First-principles data

compound  space group  case  experiment  theory  remark  volume [Å³/atom]
Fe2Pd3Ni3  Pmmm, No. 47  -  -  DFT (PBEsol)  -  12.4
CoNiGeSi  Pm  +0.5% biaxial strain in the (001) plane  -  DFT (PBEsol)  -  12.3
PtPd5As  P4/mmm, No. 123  +0.75% biaxial strain in the (001) plane  -  DFT (PBEsol)  -  15.4
ilmenite-type calcium stannate  -  -  volume 13.29 Å³/atom (diffraction)  r2SCAN meta-GGA  -  13.5
Nb5Cu2  I4/mmm, No. 139  -  -  DFT (PBEsol)  -  15.9
CdBi2O6  C2/m, No. 12  -  CdBi2O6 (P321): volume 13.93 Å³/atom (diffraction)  MACE-MPA-0 (machine-learned potential)  -  13.6
Mg2CuScS4  Amm2, No. 38  -  -  r2SCAN meta-GGA  -  21.9
W2NiPt  Pmmm, No. 47  -  -  MACE-MPA-0 (machine-learned potential)  -  14.5
Co3Pd  Imm2  -  -  MACE-MPA-0 (machine-learned potential)  -  12.2
face-centered cubic nickel  -  -  volume 10.94 Å³/atom (diffraction)  OFR2  -  10.4
Pb2HfO4  I4/mmm, No. 139  -  -  DFT-LDA  -  14.9
PdCu4  C2/m, No. 12  -  PdCu4 (P42/m): volume 12.44 Å³/atom (diffraction)  SevenNet-l3i5 (machine-learned potential)  -  12.6
delta-Pd2Al3  -  +1% uniaxial strain along [1-100]  -  MEAM (force field)  -  14.9
Pd2Ge3  P6_3/mmc, No. 194  -  -  rev-vdW-DF2  -  18.5
FeCo3B4  Pm, No. 6  -  -  PET-OMat-S (machine-learned potential)  -  7.8
C12H24P2Te2  P-1, No. 2  -  -  r²SCAN+D3(BJ)  doubtful: the cells may differ in a second way, such as a distortion that only some of them made, so their differences needn't come from the stated change  10.0
PtTe  P6_3/mmc, No. 194  -  volume 19.93 Å³/atom (diffraction)  rSCAN  -  21.9
TlSe-type In0.5Ga0.5Te  -  -1% biaxial strain in the (100) plane  -  MACE-MPA-0 (machine-learned potential)  -  31.1
Fe2Co  P-3m1  +2.4% biaxial strain in the (0001) plane  -  MEAM (force field)  -  12.0
Rb4BeAsP  R3m, No. 160  -  -  HSE06 hybrid DFT  -  37.6
Ru7Co  Fm-3m, No. 225  -  -  SevenNet-l3i5 (machine-learned potential)  -  13.6
LuIrAl  P-62m  -  -  r2SCAN meta-GGA  -  18.2
Ca3Sc2O6  I4/mmm  -  -  DFT (PBEsol)  -  13.6
LaZrAgN  Cmcm, No. 63  +1% biaxial strain in the (100) plane  -  r2SCAN meta-GGA  -  19.9